DFT results

Within CHGNet 0.3.0 (machine-learned potential), zinc-blende AlAs [F-43m] (+0.8% biaxial strain in the (110) plane) is found to have a cell volume per atom of 23.7 Å³/atom. When unstrained AlAs (F-43m) is measured, the volume is 22.67 Å³/atom (diffraction).
Within EAM (force field), Ti2CoCu [P4/mmm] is found to have a cell volume per atom of 14.4 Å³/atom.
Within CHGNet 0.3.0 (machine-learned potential), Ba2NF [P-3m1] ((0001) plane strained biaxially by +1.5%) is found to have a cell volume per atom of 24.5 Å³/atom.
Within WC, LaH2F [P6/mmm] (-2% [11-20] uniaxial strain) is found to have a cell volume per atom of 16.9 Å³/atom.
ordered Ta0.75Nb0.25C [Cmmm] (+1.5% [001] uniaxial strain) was studied in GGA-PBE, where its cell volume per atom equals 11.3 Å³/atom.
Within rigid-ion Morse (force field), Ba3ZrTi2O9 [P4mm] ((001) plane strained biaxially by +0.75%) is found to have a cell volume per atom of 13.7 Å³/atom.
Within PBE+U, AgMnP2O7 [P21] is found to have a cell volume per atom of 12.8 Å³/atom.
Within r²SCAN, ZrNb2N3 [Immm] (-1% biaxial strain in the (001) plane) is found to have a cell volume per atom of 11.1 Å³/atom.